First-principles data

When Cu$_2$Se (P4$_3$2$_1$2) is calculated with PBEsol+U, the volume is 16.0 Å³ per atom. Experimentally, Cu2Se (F-43m) has a volume of 16.60 Å³/atom (diffraction). When BaRaZrSnO$_6$ (F-43m) is calculated with HSE06, the volume is 14.6 Å³ per atom. When SeOF$_2$ (P2$_1$/m) (at 1 GPa) is calculated with rVV10, the volume is 14.8 Å³ per atom. As measured, SeOF2 (Pca21) at ambient pressure has a volume of 16.44 Å³/atom (diffraction). We ran PET-OMat-S+D3(BJ) (machine-learned potential) on NaH$_2$N (P-42$_1$m) (-1.5% biaxial strain in the (001) plane) and found that its volume is 9.3 Å³ per atom. Experimentally, unstrained NaH2N (Fddd) has a volume of 11.79 Å³/atom (diffraction). When B1 ZnO (-0.5% uniaxial strain along [001]) is calculated with PBEsol, the volume is 9.7 Å³ per atom. When unstrained ZnO (P63mc) is measured, the volume is 11.90 Å³/atom (293 K, diffraction). When Sn2PbSi5 (P-42m) is calculated with LDA, the volume is 24.5 Å³ per atom. We ran PBEsol on CsFeF6 (R-3m) and found that its volume is 17.3 Å³ per atom. When SnMg$_3$SeTe$_3$ (Pmm2) is calculated with SevenNet-l3i5 (machine-learned potential), the volume is 35.6 Å³ per atom. We ran HSE06 on AuPd2Zn (P4/mmm) (remark: doubtful: it relaxed to a cell whose proportions differ from the given one's by over 8%) and found that its volume is 15.4 Å³ per atom. We ran HSE06 on Pt2CuB (P-3m1) and found that its volume is 13.2 Å³ per atom. When Ba3RhO6 (C2/m) is calculated with HSE12s (remark: not the ground state), the volume is 16.3 Å³ per atom. We ran PBEsol on RuAgO$_3$ (Pmmm) and found that its volume is 11.8 Å³ per atom. We ran EAM (force field) on Fe$_2$CoPt$_6$Ni$_3$ (C2/m) and found that its volume is 12.7 Å³ per atom. When wurtzite BeO (P63mc) (-1.5% biaxial strain in the (11-20) plane) is calculated with r2SCAN, the volume is 6.7 Å³ per atom. Measurements on unstrained BeO (P63mc) find a volume of 6.90 Å³/atom (diffraction). When K2NiF4-type Rb$_2$MgF$_4$ is calculated with vdW-DF2, the volume is 17.4 Å³ per atom. We ran r2SCAN+rVV10 on Sn2WMoTe8 (P3m1) and found that its volume is 28.3 Å³ per atom. We ran r2SCAN+D3(BJ) on M'-type LuTaO$_4$ and found that its volume is 11.8 Å³ per atom. Experiment gives it a volume of 11.92 Å³/atom (diffraction). When Cu$_2$CdPbO$_2$Te$_2$ (Fmm2) (at 2 GPa) is calculated with PBEsol, the volume is 20.0 Å³ per atom. We ran vdW-DF-cx on CsBrCl$_2$ (R-3m) and found that its volume is 31.6 Å³ per atom. When NbZr3Ga2 (Fmm2) is calculated with MACE-MPA-0 (machine-learned potential), the volume is 19.5 Å³ per atom. When In$_5$GaAs$_2$P$_4$ (C2) is calculated with HSE06, the volume is 25.6 Å³ per atom. We ran PBEsol on HfRuIrAl (F-43m) (-1% uniaxial strain along [111]) and found that its volume is 15.0 Å³ per atom. When FeCd$_2$Ag (P4/mmm) (+1% biaxial strain in the (001) plane) is calculated with r2SCAN, the volume is 17.5 Å³ per atom. We ran LDA on Ni$_2$BiPTe$_2$ (Pm) and found that its volume is 20.4 Å³ per atom. We ran rev-vdW-DF2 on Ta$_2$RhAl$_3$ (P6$_3$/mmc) and found that its volume is 15.3 Å³ per atom. We ran HSE06 on LiZnAs (Cmc2$_1$) and found that its volume is 16.8 Å³ per atom. We ran PBEsol on Mg2GeSe4 (Fd-3m) (at 4.5 GPa) and found that its volume is 21.4 Å³ per atom. When YCo2Ni2Sn (Cmmm) is calculated with HSEsol, the volume is 15.5 Å³ per atom. We ran HSE06 on Cu$_3$Sc$_3$SiSe$_8$ (P-4) and found that its volume is 25.1 Å³ per atom. When AgAu$_2$Al (Cm) is calculated with r2SCAN, the volume is 16.7 Å³ per atom. When CrB-type VB is calculated with r2SCAN, the volume is 9.0 Å³ per atom. Experiment gives VB (Cmcm) a volume of 9.16 Å³/atom (295 K, diffraction). When Mo$_2$O$_3$ (R-3c) is calculated with vdW-DF3-opt1, the volume is 10.4 Å³ per atom.